r²SCAN predicts that RuAsP (Pmn21, No. 31) has a modulus of rigidity of 134 GPa and a Young's modulus of elasticity of 321 GPa.
r2SCAN+rVV10 gives CoZnGa2 (P42/mnm, No. 136) a net spin moment of 0.00 μ_B/atom.
PBE gives Zr2Zn (I4/mmm) a net spin moment of 0.00 μ_B/atom.
r²SCAN predicts that CuAl2AsSe2 (I-4m2, No. 119) has a formation enthalpy of -0.70 eV per atom.
r²SCAN gives Li5Ta3S10 (Cm, No. 8) (NSP calculation) a theoretical band-gap energy of 0.00 eV.
HSE06, of the electrons alone, at long wavelengths predicts that LiSc(CO3)2 (R-3) has a refr. index of 1.698 and a double refraction of 0.230.
a Pourbaix diagram (r2SCAN+rVV10, with tabulated energies of ions and oxides) predicts that GdBi2O4Cl (P4/mmm, No. 123) (pH: 7) has an energy above the Pourbaix hull at pH = 7 and E = 1.23 V of 0.00 eV per atom, an atomic fraction lost to dissolution or gas evolution at pH 7 and 1.23 V (excluding O and H) of 0.0 % and a V(O-containing solid products)/V(parent) at pH 7, E = 1.23 V of 0.0.
r2SCAN+U gives NaFeO2 (R3, No. 146) a theoretical density of 2.88 g/cm^3 and an E_compound − E_competing phases of 75 meV atom⁻¹. When NaFeO2 (phase not stated) is measured, the density is 4.05 g/cm³.
r²SCAN gives Sr4CaPtPb2 (Fmmm, No. 69) a formation enthalpy of -0.72 eV per atom.
r2SCAN+rVV10 predicts that BiGeTaO6 (Cc, No. 9) has a theoretical density of 8.90 g/cm^3, an E_compound − E_competing phases of 50 meV atom⁻¹ and a cohesive energy (E_coh) of 5.80 eV per atom.
r2SCAN+U gives K2Cr2NF5 (P4/mmm, No. 123) a maximum local magnetic moment of 2.02 μB, a saturation magnetisation μ_0M_s of 0.00 T and a min(E_non-FM) − E_FM of -59 meV per magnetic atom.
r²SCAN predicts that Ba2BiCoO6 (C2/m) has a maximum local magnetic moment of 2.79 μB and a saturation magnetisation μ_0M_s of 0.00 T.
PBE predicts that CaLaScO4 (C2/m) has a formation enthalpy of -3.27 eV per atom.
r2SCAN+rVV10 predicts that Cs2LiDyCl6 (Fm-3m) has a formation enthalpy of -2.53 eV per atom.
PBE gives CsFeO2 (I-42d) a maximum local magnetic moment of 3.18 μB, a saturation magnetisation μ_0M_s of 0.00 T and a min(E_non-FM) − E_FM of -676 meV per magnetic atom. As measured, CsFeO2 (Pbca) has an ordered moment of 3.9 μB (for Fe, neutron powder diffraction).
r²SCAN gives Cs4Mn3V4O15 (C2/m, No. 12) a net spin moment of 0.00 μ_B/atom.